r2SCAN+D3(BJ) run on Sc2H2ClBr3 (P3m1, No. 156) finished: cell volume per atom = 18.6 Å³/atom
PET-OMat-S (machine-learned potential) run on Hg3Mn2Se2Te3 (C2/m, No. 12) finished: cell volume per atom = 26.5 Å³/atom
DFT-PBEsol run on Tl3Sc5 (P4/mmm, No. 123) finished: cell volume per atom = 22.8 Å³/atom
DFT (LDA) run on HfTe2 (hafnium ditelluride) (P63/mmc, No. 194) finished: cell volume per atom = 28.4 Å³/atom
rVV10 run on As2O3 (arsenic trioxide) (R3m, No. 160), -1% uniaxial strain along [1-100] (remark: doubtful: it relaxed to a cell whose proportions differ from the given one's by over 8%) finished: cell volume per atom = 18.0 Å³/atom; vs experimental value: unstrained As2O3 (P21/c): volume 15.41 Å³/atom (diffraction)
CHGNet 0.3.0 (machine-learned potential) run on body-centered cubic nickel finished: cell volume per atom = 10.8 Å³/atom; vs experimental value: Ni (Fm-3m): volume 10.94 Å³/atom (diffraction)
DFT-HSE06 run on PbSnLa4O10 (P2/m, No. 10), +4.5% uniaxial strain along [010] finished: cell volume per atom = 14.0 Å³/atom
DFT-r2SCAN run on AlGa2PAs2 (P3m1, No. 156) finished: cell volume per atom = 21.9 Å³/atom
DFT-r2SCAN run on Ti6MoCu (I4/mmm) finished: cell volume per atom = 16.1 Å³/atom
r2SCAN+D3(BJ) run on C14H14B2N2O12Pt (P-1, No. 2), at 4.5 GPa finished: cell volume per atom = 8.3 Å³/atom; vs experimental value: C14H14B2N2O12Pt (P-1) at ambient pressure: volume 10.03 Å³/atom (173 K, diffraction)
HSE06+D3(BJ) run on C5H6N2O5 (P-1), at 2 GPa finished: cell volume per atom = 8.4 Å³/atom; vs experimental value: C5H6N2O5 (P-1) at ambient pressure: volume 9.51 Å³/atom (298 K, diffraction)
MEAM (force field) run on Pd (Fm-3m), -0.75% biaxial strain in the (111) plane finished: cell volume per atom = 14.6 Å³/atom; vs experimental value: unstrained Pd (Fm-3m): volume 14.75 Å³/atom (diffraction)
CHGNet 0.3.0 (machine-learned potential) run on UCoBa2O6 (Fm-3m, No. 225) finished: cell volume per atom = 15.1 Å³/atom
DFT-r2SCAN run on Cu12PtNi (P-1, No. 2) finished: cell volume per atom = 11.7 Å³/atom
DFT-HSE06 run on AlMgCuSe3 (Cm, No. 8) finished: cell volume per atom = 23.3 Å³/atom
DFT-PBEsol run on Ga3TiZr2 (P4/mmm, No. 123) finished: cell volume per atom = 17.3 Å³/atom